Calculations on CsBaN3O6 (space group R3) with r²SCAN+D4 yield a lowest Γ-point phonon frequency excluding acoustic modes (imaginary reported as negative) of 39.95 1/cm, a mean electronic dielectric constant ε∞ of 2.379, an isotropically averaged refractive index n(λ → ∞) of 1.542 and a linear birefringence (e-ray index minus o-ray index) of 0.038.
With HSE06, we obtain for tetragonal Ag2CdI4 (space group I-42m) ((100) plane strained biaxially by +2.4%) a calculated direct band gap of 2.900 eV, a strain energy per atom of 1.835 meV atom⁻¹ and an avg. in-plane stress (+ = tension) of 0.299 GPa.
With BEEF-vdW, we obtain for MnS2 (space group P-3m1) a maximum local spin moment of 2.985 μ_B. In experiments on MnS2 (pyrite, Pa-3), the ordered moment is 5 μB (for Mn).
Calculations on Ta3Nb5Pt2 (space group Amm2) with HSE06 yield a calculated band gap of 0.00 eV.
Calculations on Cs2RbKH4 (space group Cmmm) with AM05 yield a ΔHf of -0.12 eV atom⁻¹.
With r²SCAN, we obtain for CeAg2Cd (space group Fm-3m) (remark: doubtful; without LO-TO splitting) an ω_max(Γ) of 135 1/cm.
With PBEsol, we obtain for chalcopyrite CuAlSe2 (+2.25% uniaxial deformation along [110]) (remark: without LO-TO splitting) an ω_max(Γ) of 353 1/cm.
With r²SCAN+SOC, we obtain for Ti3Sb (space group Pm-3n) a ΔHf of -0.43 eV atom⁻¹.
With PET-OMat-S (machine-learned potential), we obtain for MgGa2Se4 (space group P-42m) a lowest Γ-point phonon frequency excluding acoustic modes (imaginary reported as negative) of 78.46 1/cm.
With PBEsol, we obtain for AgPbBi (space group C2/m) a bulk modulus B of 60 GPa.
With BLYP, we obtain for Zn2HfO4 (space group Imma) a cell volume per atom of 12.6 Å3/atom.
With AM05, we obtain for Pd4Ni (space group Fmmm) a magnetic moment per atom of 0.40 μB/atom.
With LDA, we obtain for SnPbSi2O8 (space group Cmm2) a harmonic average of the effective mass of holes over crystal directions of 1.607 m_0.
Calculations on CaCu3B (space group P-6m2) with WC+SOC yield a density of states within about 0.2 eV of the Fermi energy of 0.429 states/eV per atom.
Calculations on NaCuC2 (space group P4/mmm) with PBEsol yield a lowest Γ-point phonon frequency excluding acoustic modes (imaginary reported as negative) of 94.29 1/cm.
Calculations on rutile (TiO2) with GFN1-xTB (tight binding) yield a cell volume per atom of 9.3 Å3/atom. In experiments on TiO2 (P42/mnm), the volume is 10.39 Å³/atom (300 K, diffraction).
With PBEsol, we obtain for ZnYGaSn (space group Pmmm) (remark: without LO-TO splitting) an ω_max(Γ) of 203 1/cm.
With r²SCAN+D3(BJ)-ATM, we obtain for CaCuF6 (space group R-3) a cell volume per atom of 12.7 Å3/atom.
Calculations on RbMg4As3 (space group P4/mmm) with PBEsol yield a harmonic average of the effective mass of holes over crystal directions of 0.706 m_0, a G_VRH of 15.11 GPa, a Young's modulus (Voigt–Reuss–Hill average) of 38.35 GPa, a C11 of 80.40 GPa and a C12 of 13.06 GPa.
Calculations on VZrTaO6 (space group P42nm) with PBEsol+DMFT yield a maximum PM-phase persistent d-shell moment of 1.942 μ_B and a highest instantaneous on-site magnetic moment of the d electrons of 2.143 μ_B.
Calculations on ScRuNiSn (space group F-43m) with PET-OMat-S (machine-learned potential) yield a G_VRH of 28.62 GPa, a Young's modulus (Voigt–Reuss–Hill average) of 80.60 GPa, a C11 of 152.1 GPa, a C12 of 142.5 GPa, a C44 of 73.95 GPa and a polycrystalline Poisson's ratio ν (Hill average) of 0.408.
Calculations on Zr3Co4Ge4 (space group Immm) (-2.4% biaxial strain in the (001) plane) with PET-OMat-S (machine-learned potential) (remark: without LO-TO splitting) yield an ω_max(Γ) of 321 1/cm.
Calculations on K2Te (space group P4/nmm) with DD-RSH-CAM yield a calculated band gap of 3.33 eV.
Calculations on Cu2MnZrTe4 (space group Fmm2) with PBEsol+SOC yield a magnetic moment per atom of 0.00 μB/atom.
Calculations on Zr3GeO8 (space group C2/m) with PBEsol yield a lowest Γ-point phonon frequency excluding acoustic modes (imaginary reported as negative) of 51.02 1/cm, a mean electronic dielectric constant ε∞ of 5.106 and an isotropically averaged refractive index n(λ → ∞) of 2.260.
With SG4, we obtain for BaMg2Cu2 (space group I4/mmm) (-0.75% uniaxial strain along [001]) a density of states within about 0.2 eV of the Fermi energy of 0.581 states/eV per atom, a strain energy per atom of 0.213 meV atom⁻¹ and a uniaxial stress (tension positive) of -0.251 GPa.
With r²SCAN, we obtain for Ru2PtAl3 (space group P4/mmm) a ΔHf of -0.90 eV atom⁻¹.
With SCAN, we obtain for Ca2Ru (space group Fm-3m) a density of states within about 0.2 eV of the Fermi energy of 0.758 states/eV per atom and an average electron speed at the Fermi level of 2.107 10⁵ m/s.
Calculations on Ca4Sn2SeS7 (space group Pm) with HSE06 yield a calculated band gap of 1.56 eV.
With r²SCAN+D3(BJ), we obtain for Lu3BiO4Br4 (space group I4mm) a harmonic average of the effective mass of holes over crystal directions of 1.150 m_0, a frequency of the highest optical mode at Γ in the computed cell of 625.1 1/cm and a ΔH_mix relative to LuOBr (P4/nmm) and BiOBr (P4/nmm) of 13.98 meV atom⁻¹.
Calculations on RhPd (space group P-6m2) with LDA yield a cell volume per atom of 13.8 Å3/atom.
Calculations on V2SiO5 (space group I4_1/amd) with r²SCAN yield a maximum local spin moment of 1.675 μ_B.